DFT (PBEsol) gives monoclinic K2WO4 (potassium orthotungstate) (C2/m) (biaxial ε∥ = +0.8%, (001) plane) (remark: without LO-TO splitting) a highest zone-center phonon frequency of 923 cm-1. When unstrained K2WO4 (C2/m) is measured, the highest zone-centre phonon is 927 cm⁻¹ (powder, Raman spectroscopy). PET-OMAD-S (machine-learned potential) gives orthorhombic W2Nb2Si3Ge (Pmm2) a lowest optical phonon at the zone centre (negative if imaginary) of 84.49 cm⁻¹. DFT (r2SCAN) predicts that CdMnS2 (R3m) (remark: not the ground state) has a largest spin moment on one atom of 4.309 μB. PET-OMAD-S (machine-learned potential) predicts that cubic RbW2O6 (Fm-3m) has a bulk modulus of 222 GPa. DFT (r2SCAN) gives orthorhombic BaLaCr2O6 (Pmn2_1) a net magnetic moment of 0.00 μB/atom. HSE06@PBE gives monoclinic GeSnO4 (P2_1/c) a computed smallest direct gap of 2.472 eV. DFT (r2SCAN) gives cubic Ca2HfZrO6 (Fm-3m) a formation energy of -3.44 eV/atom. PET-OMAD-S (machine-learned potential) predicts that hexagonal CdS (cadmium monosulfide) (P6_3mc) has a volume of 24.7 Å³/atom. In the lab, CdS (F-43m) shows a volume of 24.81 Å³/atom (diffraction).